DFT results

GFN1-xTB (tight binding) predicts that ordered Si₀.₅Ge₀.₅ (Fm3̄m, #225) has a VRH shear modulus G of 42.27 GPa, a Hill Young's modulus EH of 112.4 GPa, an elastic stiffness c11 of 186.4 GPa, an elastic stiffness c12 of 71.53 GPa, an elastic stiffness c44 of 34.37 GPa and a Hill-averaged Poisson ratio of 0.329.
PET-OMAD-S (machine-learned potential) predicts that InScYN₃ (Imm2, #44) has an E_form of -1.22 eV/atom.
MACE-MPA-0 (machine-learned potential) predicts that the (010) surface of CaZrSi2 (Amm2) (4.1 Å film) has an E_surf of 1.29 J m⁻².
DFT-r2SCAN predicts that Mn substituting for Fe in a sheet of H2FeO2 (1 in 7) has a net magnetic moment of the simulation cell (spin only) of 29 μ_B and a maximum site-projected spin moment of 4.555 μ_B.
HSE06@PBE gives the (100) surface plane of GaIn₂P₃ (Imm2, #44) (4.0 Å thick) a theoretical energy gap of 2.42 eV.
DFT-PBE gives Ba2ZrPbO6 (Fm-3m) an electron effective mass of 0.37 mₑ.
PBE+D3(BJ) predicts that a two-dimensional crystal of BiPTa₂O₄S₄ (Cm, #8) (2L) (remark: doubtful) has an ionisation energy of 5.86 eV.
DFT-PBEsol predicts that the (010) surface plane of ordered GeSe₀.₅Te₀.₅ (Cm, #8) (10.1 Å thick) has an E_surf of 0.40 J m⁻².
DFT (LDA) gives a neutral Bi vacancy (site 1 of 3) in a sheet of Bi3SbTe6 (20-atom cell) (remark: doubtful) an electron work function of 4.85 eV.
DFT-HSE06 predicts that the (100) surface plane of ordered AlP₀.₈As₀.₂ (I4̄, #82) (4.4 Å thick) has a theoretical energy gap of 1.43 eV.
rVV10 predicts that a two-dimensional crystal of 3R-niobium disulfide (thickness 1 layer) has an average DOS within approximately ±0.2 eV of the Fermi level of 0.982 states/eV per atom.
DFT (LDA) gives a two-dimensional crystal of ordered In₀.₅Ga₀.₅Se (P3̄m1, #164) (3L) (remark: doubtful) an electron affinity (EA) of 5.08 eV.
WC predicts that the (110) surface of B2 NiAl (Pm-3m) (16.2 Å film) has an average DOS within approximately ±0.2 eV of the Fermi level of 0.450 states/eV per atom.
DFT-PBE predicts that a neutral Hf vacancy (site 1 of 2) in Hf4ZrC5 (R-3m) (30-atom cell) has an average DOS within approximately ±0.4 eV of the Fermi level of 0.324 states/eV per atom.
rev-vdW-DF2 gives a two-dimensional crystal of alpha-germanium monosulfide (2L) a mean distance to the closest neighbouring atom of 2.433 angstrom, an out-of-plane distance between the outermost atoms of 7.860 angstrom and an average interlayer spacing of 5.239 angstrom.
DFT-PBEsol predicts that the (101̄1) surface plane of Pd₂Pt₃ (R3̄m, #166) (4.8 Å thick) (remark: doubtful: the average over energy may be far from the value at the Fermi level itself, and can even change the other way) has an average DOS within approximately ±0.2 eV of the Fermi level of 1.808 states/eV per atom.
WC predicts that the (100) surface plane of epsilon-SnAg₃ (9.5 Å thick) (remark: doubtful: it includes the strain energy of another functional's geometry) has an E_surf of 0.74 J m⁻².
DFT-r2SCAN gives the (110) surface of α-CsCl (Pm-3m) (5.7 Å film) (remark: doubtful: it includes the strain energy of another functional's geometry) an E_surf of 0.18 J m⁻².
PBE0@PBE predicts that a neutral Se interstitial in Se (P3121) (27-atom cell) has a theoretical largest eigenvalue gap in the neighborhood of the Fermi level of 1.567 eV and a theoretical highest occupied to lowest unoccupied eigenvalue gap of 1.567 eV. Experiment gives undoped Se (grey (trigonal), P3121) a band gap of 1.8 eV.
PBEsol0 gives F-site O (OF) in PbFCl (P6₃/mmc, #194) (25% O substitution) (remark: doubtful: the moment doesn't fit the electron count, so bands are partly filled on this k-mesh) a theoretical largest eigenvalue gap in the neighborhood of the Fermi level of 1.837 eV, a theoretical highest occupied to lowest unoccupied eigenvalue gap of 0.000 eV, a net magnetic moment of the simulation cell (spin only) of 0.890 μ_B and a maximum site-projected spin moment of 0.662 μ_B. Measurements on undoped PbFCl (P4/nmm) find an optical gap of 4.59 eV (single crystal, transmission edge).
r²SCAN+rVV10 gives Se-site Bi (BiSe) in lead selenide (Cmcm, #63) (site fraction 1/12) (remark: doubtful: it includes the strain energy of another functional's geometry) a substitutional energy of 2.39 eV.
MACE-MPA-0 (machine-learned potential) predicts that the (010) surface plane of nickel monosilicide (Pmmn, #59) (11.4 Å thick) (remark: doubtful) has an E_surf of 1.66 J m⁻².
DFT-r2SCAN predicts that the (100) surface plane of hafnium oxide (C2/m, #12) (12.6 Å thick) has a theoretical direct gap Eg,dir of 4.205 eV. Experimentally, bulk HfO2 (phase not stated) has a smallest direct gap of 5.9 eV.
DFT-PBEsol gives the (110) surface plane of ZB indium phosphide (12.6 Å thick) (remark: doubtful: it includes the strain energy of another functional's geometry) an E_surf of 0.69 J m⁻². Measurements on it find a surface energy of 0.86 J/m² (single crystal, (110) face, indentation bend fracture).
DFT-PBEsol predicts that ordered Cs₀.₅Rb₀.₅Br₀.₅I₀.₅ (I4/mmm, #139) has a D_calc of 4.409 g cm⁻³, a mean distance to the closest neighbouring atom of 3.693 angstrom, a lattice parameter a of 6.093 angstrom, a lattice parameter c of 17.25 angstrom, an average distance between Cs and its 14 nearest neighbours of 3.985 angstrom and an average distance between Rb and its 14 nearest neighbours of 3.976 angstrom.
DFT (LDA) predicts that TaNbN2 (Imm2) has a K0 of 368 GPa.
DFT-PBEsol gives the (112̄0) surface plane of titanium phosphide (P6₃/mmc, #194) (5.2 Å thick) an electron work function of 4.40 eV.
rSCAN gives KCu4S3 (P4/mmm) (remark: doubtful) an average DOS within approximately ±0.4 eV of the Fermi level of 0.396 states/eV per atom.
SevenNet-l3i5 (machine-learned potential) gives ordered Na₀.₅Li₀.₅Nb₂O₅ (C2/m, #12) a highest phonon frequency at q = 0 for the cell used in the calculation of 782.8 cm^-1.
PBEsol+D3(BJ) predicts that Sn₂GeSe₆ (P3̄1m, #162) has an E_form of -0.30 eV/atom.
DFT-PBEsol predicts that the (100) surface plane of NiRuGeSi (P2₁, #4) (14.0 Å thick) (remark: doubtful: it includes the strain energy of another functional's geometry) has an E_surf of 1.81 J m⁻².
DFT-PBEsol gives a neutral Mo vacancy (VMo) in PtIrMo₆ (Pm3̄, #200) (32-atom supercell, referenced to the pure elements) an energy of formation of 2.41 eV.